hcp Cu; r²SCAN; density of states within about 0.2 eV of the Fermi energy 0.310 states/eV per atom; mean Fermi velocity ⟨v$_F$⟩ 10.40 10⁵ m/s
PtNi6 in R-3m, spins alternating (11-20) planes; GGA-PBE; magnetic moment 0.00 μB/atom
In$_4$GaAlN$_6$ in Cm, uniaxial strain ε = -2.4% along [100]; r²SCAN; volume 13.7 Å³ per atom
InGaAl2N4 in P-42m; GGA-PBE (remark: without LO-TO splitting); highest phonon wavenumber at q = 0 (without LO–TO splitting) 653 cm⁻¹
Rh$_3$PtNi$_2$Al$_6$ in P4mm, biaxial ε$_∥$ = -0.75%, (001) plane; r²SCAN; volume 12.9 Å³ per atom
Ba3MgNb2O9 in P-3m1, -1.2% uniaxial strain along [0001]; r²SCAN; E$_{strained}$ − E$_{unstrained}$ 1.723 meV per atom; uniaxial stress (+ tensile, − compressive) -3.077 GPa
TlTi$_5$Se$_8$ in C2/m, under 2 GPa pressure; GGA-PBE; density of states within about 0.4 eV of the Fermi energy 0.687 states/eV per atom
MnSnO3 in R3c; rigid-ion Morse (force field); lowest optical phonon frequency at Γ (imaginary shown as negative) 132.4 cm⁻¹
PtRh$_2$Ni$_3$Al$_6$ in Pmm2, biaxial ε$_∥$ = +4.5%, (100) plane; GGA-PBEsol; density of states within about 0.4 eV of the Fermi energy 0.400 states/eV per atom; E$_{strained}$ − E$_{unstrained}$ 37.95 meV per atom; mean in-plane stress (negative in compression) 11.15 GPa
GaAl$_7$P$_8$ in Pm, uniaxial strain ε = -1% along [010]; r²SCAN (remark: without LO-TO splitting); highest phonon wavenumber at q = 0 (without LO–TO splitting) 443 cm⁻¹
BaSrHfZrO6 in Pmmm, -0.5% uniaxial strain along [001]; r²SCAN; E$_{strained}$ − E$_{unstrained}$ 0.277 meV per atom; uniaxial stress (+ tensile, − compressive) -1.227 GPa
In$_3$AlN$_4$ in R3m, biaxial ε$_∥$ = -1%, (10$\bar{1}$0) plane; GGA-PBEsol; E$_{strained}$ − E$_{unstrained}$ 2.431 meV per atom; mean in-plane stress (negative in compression) -2.631 GPa
NbO$_2$ in C2/m, uniaxial strain ε = -4.5% along [001]; GGA-PBE; distance from oxygen to the furthest atom in its first coordination sphere 2.150 Å; mean ε$_{trans}$ 1.311 %
Ce$_3$ZrO$_8$ in C2/c; r²SCAN (remark: doubtful: it includes the strain energy of another functional's geometry); energy difference ΔE with respect to the P4/mmm phase -11.17 meV per atom
Ga7P4As3 in R3m; PET-OMat-S (machine-learned potential); lowest optical phonon frequency at Γ (imaginary shown as negative) 37.87 cm⁻¹
CaCo$_2$HfO$_6$ in R32; MACE-MPA-0 (machine-learned potential); lowest optical phonon frequency at Γ (imaginary shown as negative) -223.3 cm⁻¹
KScHf$_2$O$_6$ in Amm2; GGA-PBEsol (remark: doubtful); electron effective mass 1.86 m_0
FeCoPtNi in Pmmm, biaxial ε$_∥$ = -0.8%, (001) plane; GGA-PBE; magnetic moment 1.39 μB/atom; vs measured: unstrained FeCoPtNi (alloy, Fm-3m): saturation moment per atom 1.452 μB (50 K, isothermal magnetization)
Mn$_2$CoPt in P4/mmm; r²SCAN; density of states within about 0.2 eV of the Fermi energy 0.455 states/eV per atom; mean Fermi velocity ⟨v$_F$⟩ 3.924 10⁵ m/s; near-E$_F$ spin polarization 61.32 %; largest atomic spin magnetic moment 3.653 μB
Pb2GeSe3 in P3m1, P3m1 order with 17% unlike pairs; PET-MAD-S 1.6 (machine-learned potential) (remark: doubtful: the cells may differ in a second way, such as a distortion that only some of them made, so their differences needn't come from the stated change); energy relative to the P$\bar{3}$m1 ordering with 33% unlike pairs 1.051 meV per atom
Mn2Ni2Ir2O9 in P-3c1; r²SCAN; largest atomic spin magnetic moment 3.960 μB
BaAl2TiO6 in I-42m; rigid-ion Morse (force field) (remark: doubtful: it relaxed to a cell whose proportions differ from the given one's by over 8%); lowest optical phonon frequency at Γ (imaginary shown as negative) -167.3 cm⁻¹
rutile TiO2 in P42/mnm; rigid-ion Morse (force field); incompressibility 227 GPa; vs measured: bulk modulus 222 GPa (rutile, K' fixed at 4, high-pressure X-ray diffraction)
Ag$_2$CuSn in Pm, uniaxial strain ε = +1.6% along [010]; GGA-PBE; volume 18.0 Å³ per atom